| compound | space group | case | experimental value | method | remark | calculated bandgap [eV] |
|---|---|---|---|---|---|---|
| 1T-TaSe2 | P-3m1 | +1.6% uniaxial strain along [11-20] | unstrained TaSe2 (phase not stated): band gap 0 eV (a metal, no gap) | rev-vdW-DF2 | - | 0.0 |
| ordered AlP0.5Sb0.5 | Pmc21, no. 26 | under biaxial strain of +1% in the (001) plane | - | GLLB-SC | - | 1.7 |
| magnesium ruthenium boride MgRu2B2 | P4/mbm, no. 127 | - | - | HSE | - | 0.0 |
| GaAlBP3 | P3m1, no. 156 | under biaxial strain of +1.5% in the (0001) plane | - | DSH | - | 1.7 |
| Zr-Mn-Fe-Ru compound Zr2MnFeRu4 | I4/mmm, no. 139 | - | - | HSE | - | 0.0 |
| iridium palladium arsenide IrPd5As | P4/mmm, no. 123 | - | - | LDA+SOC | - | 0.0 |
| CaMg3H4N4 | P2 | - | - | HSE | - | 3.5 |
| Zn2ZrO4 | Imma | - | - | WC | - | 2.1 |
| CsHTe | P21/m, no. 11 | - | - | LDA | - | 2.2 |
| cobalt aluminum germanide CoAlGe | P4/nmm, no. 129 | - | - | r2SCAN+rVV10 | - | 0.0 |
| YCo2SiAs | I4mm, no. 107 | - | - | GGA-PBEsol | - | 0.0 |
| barium titanium nitride BaTiN2 | I-42d, no. 122 | under 5 GPa | - | DD-r2SCANH | - | 3.0 |
| ordered TaSe0.75S1.25 | P3m1, no. 156 | using the Pd4Se3S5 cell parameters | - | optB88-vdW | - | 0.0 |
| Fe-Rh-In compound FeRh2In | P4/mmm, no. 123 | uniaxial strain ε = -3% along [100] | - | r²SCAN | - | 0.0 |
| LaPdGa2Si | Imm2 | - | - | HSE | - | 0.0 |
| nickel tin fluoride NiSnF6 | R-3, no. 148 | uniaxial strain ε = -3% along [0001] | - | vdW-DF-C09 | doubtful: it relaxed to a cell whose proportions differ from the given one's by over 8% | 1.3 |
| InAl4PAs4 | R3m | +1.5% uniaxial strain along [0001] | - | r²SCAN | - | 1.1 |
| KHI2 | I4/mcm, no. 140 | - | - | HSE | - | 4.7 |
| La4SeO | Cm, no. 8 | - | - | HSE | - | 0.0 |
| MgBe3S2Te2 | Amm2, no. 38 | - | - | HSE | - | 1.7 |
| silver copper indium sulfide AgCuIn2S4 | I-4, no. 82 | - | - | HSE | - | 1.3 |
| B2 RuAl | Pm-3m, no. 221 | under biaxial strain of -1% in the (110) plane | unstrained RuAl (Pm-3m): band gap 0 eV (metallic, no gap) | HSE | - | 0.0 |
| Ba2WO5 | Pnma | +1% uniaxial strain along [001] | unstrained Ba2WO5 (Pnma): band gap 3.9 eV (powder, UV-vis diffuse reflectance) | HSE | - | 4.3 |
| KRbTl2O2 | Cm | -1.6% biaxial strain in the (010) plane | - | HSE | - | 1.9 |
| TiAl3-type Pd3In | - | under biaxial strain of +1% in the (110) plane | - | HSE | - | 0.0 |
| LaCo4Ga | Cmmm | - | - | HSE | - | 0.0 |
| indium zinc rhodium oxide InZnRhO4 | Imma, no. 74 | - | - | HSE | - | 2.6 |
| lead cadmium tin selenide Pb2CdSnSe4 | R3m, no. 160 | - | - | DD-PBE0 | - | 0.5 |
| BaYCuSe3 | Cmcm | - | - | DD-r2SCANH+SOC | - | 2.0 |
| Ba2MgCaSe4 | P2/m | - | - | HSE | - | 2.7 |
| CsRbHgGeSe4 | I-4, no. 82 | - | - | HLE17 | - | 1.5 |
| ordered LaRu2Si1.5Ge0.5N | Amm2, no. 38 | - | - | r²SCAN | - | 0.0 |